{"formula": "Ta2VAl9", "sg": "#69", "xc": "MACE-MPA-0 (machine-learned potential)", "volume [Å³/atom]": 15.0}
{"formula": "indium fluoride", "sg": "#164", "xc": "RPBE", "volume [Å³/atom]": 13.8, "expt.": "InF3 (R-3c): volume = 15.19 Å³/atom (diffraction)"}
{"formula": "tin antimonide", "sg": "#53", "case": "(001) in-plane biaxial strain of -2%", "xc": "PBE", "volume [Å³/atom]": 29.1, "expt.": "unstrained SnSb (Fm-3m): volume = 28.79 Å³/atom (diffraction)"}
{"formula": "Pt3NiGeSi3", "sg": "#6", "case": "(001) in-plane biaxial strain of -1.6%", "xc": "PBE", "volume [Å³/atom]": 14.8}
{"formula": "Ga2AlBN4", "sg": "#156", "xc": "rev-vdW-DF2", "volume [Å³/atom]": 9.3}
{"formula": "LaIr3", "sg": "#166", "xc": "PBEsol", "volume [Å³/atom]": 18.1}
{"formula": "Nb2CrSe4", "sg": "#12", "case": "uniaxial [100] strain of -1%", "xc": "PBEsol", "remark": "doubtful", "volume [Å³/atom]": 17.8, "expt.": "unstrained Nb2CrSe4 (C2/m): volume = 19.17 Å³/atom (diffraction)"}
{"formula": "WMoSe4", "sg": "P-6m2", "xc": "r²SCAN+rVV10", "volume [Å³/atom]": 20.8}
{"formula": "LaInN2", "sg": "#123", "case": "under 3 GPa", "xc": "PBEsol", "volume [Å³/atom]": 15.4}
{"formula": "Sr2HfRuO6", "sg": "#87", "xc": "SevenNet-0 (machine-learned potential)", "volume [Å³/atom]": 13.2}
{"formula": "CuPt-ordered Ga0.5Al0.5As", "sg": "#160", "case": "(0001) in-plane biaxial strain of +1%", "xc": "PET-MAD-S 1.6 (machine-learned potential)", "volume [Å³/atom]": 23.2}
{"formula": "ordered Hf0.25Zr0.75O2", "sg": "#115", "case": "(001) in-plane biaxial strain of +0.8%", "xc": "PET-OMAD-S (machine-learned potential)", "volume [Å³/atom]": 11.2}